DFT results

When Fe4ZrCaSi4 in P4/mmm is calculated with PBEsol, the lattice parameter a is 3.858 Å and the c-axis lattice parameter is 9.471 Å. We ran r2SCAN on N substituting for O (next to 1 Fe and 3 Ti) in FeTi2O5 in Cmcm (1 in 30) and found that its lattice parameter a is 3.762 Å, its unit-cell edge length b is 9.703 Å, its c-axis lattice parameter is 10.04 Å, its ⟨d_NN⟩ (dopant site, 4-fold coordination) is 1.998 Å and its change in average atomic volume is -0.100 %. We ran PBEsol on AgCa2TeO6 in P1 and found that its lattice parameter a is 5.447 Å, its unit-cell edge length b is 5.560 Å and its c-axis lattice parameter is 5.786 Å. When As on the Se site (As_Se) (6-fold site) in AgScSe2 in R3m (1-in-14 replacement) is calculated with r2SCAN, the lattice parameter a is 3.912 Å, the c-axis lattice parameter is 21.45 Å, the ⟨d_NN⟩ (dopant site, 6-fold coordination) is 2.628 Å and the change in average atomic volume is -0.364 %. When PtSbSe in Pmn21 is calculated with r2SCAN, the lattice parameter a is 4.072 Å, the unit-cell edge length b is 5.247 Å, the c-axis lattice parameter is 6.351 Å, the ρ_calc is 9.688 g/cm^3, the average nearest-neighbor distance is 2.619 Å and the mean bond length at the Sb site for 4-fold coordination is 2.654 Å. We ran r2SCAN on MgZnO2 in P-6m2 and found that its lattice parameter a is 3.471 Å, its c-axis lattice parameter is 4.276 Å, its ρ_calc is 4.530 g/cm^3, its average nearest-neighbor distance is 2.004 Å and its mean bond length at the O site for 5-fold coordination is 2.057 Å. When In on the Mg site (In_Mg) (site 1 of 2) in MnPbMg2O6 in R3 (1-in-8 replacement) is calculated with r2SCAN, the lattice parameter a is 5.227 Å, the c-axis lattice parameter is 13.99 Å, the ⟨d_NN⟩ (dopant site, 6-fold coordination) is 2.151 Å and the change in average atomic volume is 2.678 %. We ran r2SCAN on Mo on the Cu site (Mo_Cu) in roquesite (copper indium sulfide) (x_Mo = 12.5%) and found that its lattice parameter a is 5.580 Å, its c-axis lattice parameter is 11.12 Å, its ⟨d_NN⟩ (dopant site, 4-fold coordination) is 2.312 Å and its change in average atomic volume is 2.057 %. We ran r2SCAN on NbTa2VC4 in R-3m and found that its lattice parameter a is 3.118 Å, its c-axis lattice parameter is 30.33 Å, its ρ_calc is 10.80 g/cm^3, its average nearest-neighbor distance is 2.188 Å and its minimum interatomic distance is 2.147 Å. We ran r2SCAN on Al5Ga in P-3m1 and found that its lattice parameter a is 2.844 Å and its c-axis lattice parameter is 13.75 Å. As measured, CdP2 (Pna21) has a = 9.9, b = 5.408, c = 5.171 Å (diffraction, on the paper's own axes). When CdP2 in Pna21 is calculated with HSE06, the lattice parameter a is 9.936 Å, the unit-cell edge length b is 5.441 Å and the c-axis lattice parameter is 5.209 Å. When AlAgSiS4 in I-4 is calculated with r2SCAN, the lattice parameter a is 5.719 Å and the c-axis lattice parameter is 9.432 Å. We ran HSE06 on Pd on the Te site (Pd_Te) in paratellurite (tellurium dioxide) (1-in-8 replacement) and found that its lattice parameter a is 4.953 Å, its c-axis lattice parameter is 7.118 Å, its ⟨d_NN⟩ (dopant site, 4-fold coordination) is 1.982 Å and its change in average atomic volume is -5.296 %. When As on the O site (As_O) (next to 2 Nb) in R-niobium pentoxide (1-in-30 replacement) is calculated with r2SCAN, the lattice parameter a is 13.01 Å, the unit-cell edge length b is 3.780 Å, the c-axis lattice parameter is 4.014 Å, the ⟨d_NN⟩ (dopant site, 2-fold coordination) is 2.135 Å and the change in average atomic volume is 0.497 %. We ran r2SCAN on Tl on the Sn site (Tl_Sn) in Sn2La5O12 in C2/m (1-in-4 replacement) and found that its lattice parameter a is 13.09 Å, its unit-cell edge length b is 6.268 Å, its c-axis lattice parameter is 7.775 Å, its ⟨d_NN⟩ (dopant site, 6-fold coordination) is 2.214 Å and its change in average atomic volume is 0.992 %. When Zn5CdTe6 in P3m1 is calculated with r2SCAN, the lattice parameter a is 4.369 Å and the c-axis lattice parameter is 21.50 Å. When MgCaBa in I4mm is calculated with r2SCAN, the lattice parameter a is 4.183 Å and the c-axis lattice parameter is 14.50 Å. We ran r2SCAN on Ga2In2PSb3 in Amm2 and found that its lattice parameter a is 4.345 Å, its unit-cell edge length b is 8.768 Å and its c-axis lattice parameter is 12.42 Å. We ran PBEsol on P on the Se site (P_Se) (next to 1 Ba, 3 Sn and 2 Sr) in Sn2SrBaSe4 in P2/m (1-in-16 replacement) and found that its lattice parameter a is 7.547 Å, its unit-cell edge length b is 4.364 Å, its c-axis lattice parameter is 7.571 Å, its ⟨d_NN⟩ (dopant site, 6-fold coordination) is 2.984 Å and its change in average atomic volume is -0.925 %. When Ni on the Cu site (Ni_Cu) in AlGa2CuSr in I-4m2 (1-in-5 replacement) is calculated with r2SCAN, the lattice parameter a is 4.230 Å, the c-axis lattice parameter is 10.96 Å, the ⟨d_NN⟩ (dopant site, 4-fold coordination) is 2.484 Å and the change in average atomic volume is -0.508 %. When PtYLiGe in F-43m is calculated with HSE06, the lattice parameter a is 6.486 Å, the ρ_calc is 8.850 g/cm^3, the average nearest-neighbor distance is 2.809 Å and the mean bond length at the Y site for 8-fold coordination is 2.809 Å. When Ir on the Pt site (Ir_Pt) (6-fold site) in Ga4Pt13Y6 in Im-3m (1-in-26 replacement) is calculated with r2SCAN, the lattice parameter a is 9.489 Å, the ⟨d_NN⟩ (dopant site, 6-fold coordination) is 2.815 Å and the change in average atomic volume is -0.245 %. We ran r2SCAN on BiAg6Mg in P-6m2 and found that its lattice parameter a is 6.075 Å and its c-axis lattice parameter is 4.798 Å. We ran r2SCAN on Pd on the Cu site (Pd_Cu) (13-fold site) in Cu7Ni2 in P-62m (x_Pd = 4.76%) and found that its lattice parameter a is 6.928 Å, its c-axis lattice parameter is 2.471 Å, its ⟨d_NN⟩ (dopant site, 13-fold coordination) is 2.595 Å and its change in average atomic volume is 1.236 %.